Simulation summary

compound	symmetry	system	method	remark	result	experimental value
Bi₂In₃Sb	Pmm2	-	PBE+D3	doubtful	average DOS within approximately ±0.4 eV of the Fermi level 0.273 states/eV per atom	-
HfMoSe₄	P3̄m1	+1.5% equibiaxial strain in (0001)	optB88-vdW	-	average DOS within approximately ±0.4 eV of the Fermi level 0.191 states/eV per atom	-
ordered Hf₀.₅Ti₀.₅VO₄	C222	-	PBEsol	doubtful	average DOS within approximately ±0.4 eV of the Fermi level 0.429 states/eV per atom; degree of spin polarisation around EF 89.13 %	-
HfN₂Ta	Amm2	-	PW91	-	average DOS within approximately ±0.4 eV of the Fermi level 0.315 states/eV per atom	-
ordered WVSe₁.₅Te₂.₅	P3m1	spin-paired calculation	rev-vdW-DF2	doubtful	average DOS within approximately ±0.4 eV of the Fermi level 0.505 states/eV per atom	-
As₃Ga₂In₄Sb₃	Amm2	+6.75% shear deformation between [100] and [010]	PBEsol	-	average DOS within approximately ±0.4 eV of the Fermi level 0.333 states/eV per atom; strain energy 11.18 meV atom⁻¹; σ_shear 2.194 GPa	-
La2FeO4	Fmmm	-	PBEsol	not the ground state	average DOS within approximately ±0.4 eV of the Fermi level 0.516 states/eV per atom; largest local magnetic moment (spin contribution) 3.228 μB	-
fcc Co	-	ferromagnetic (001) planes stacked antiferromagnetically	PBEsol	-	average DOS within approximately ±0.4 eV of the Fermi level 2.163 states/eV per atom; largest local magnetic moment (spin contribution) 0.000 μB; relative energy (reference: run with ferromagnetic initial moments) 129.0 meV per Co atom	Co (cubic close-packed (fcc), nanocrystalline, Fm-3m): ordered moment = 1.8 μB (film, 21.6 nm, for Co, 300 K, SQUID magnetometry)
Si₃TiV₄	I4/mcm	+1.5% equibiaxial strain in (001)	PBE	doubtful: the average over energy may be far from the value at the Fermi level itself, and can even change the other way	average DOS within approximately ±0.4 eV of the Fermi level 0.845 states/eV per atom	-
FeSb	Cmcm	+1% equibiaxial strain in (001)	rSCAN	-	average DOS within approximately ±0.4 eV of the Fermi level 0.691 states/eV per atom; largest local magnetic moment (spin contribution) 2.187 μB	-
N₆Nb₅Ta	P3m1	-	PBEsol	-	average DOS within approximately ±0.4 eV of the Fermi level 0.335 states/eV per atom	-
CN₅Nb₅Zr	P4mm	+1.6% strain applied along the [001] axis	PBE	-	average DOS within approximately ±0.4 eV of the Fermi level 0.436 states/eV per atom	-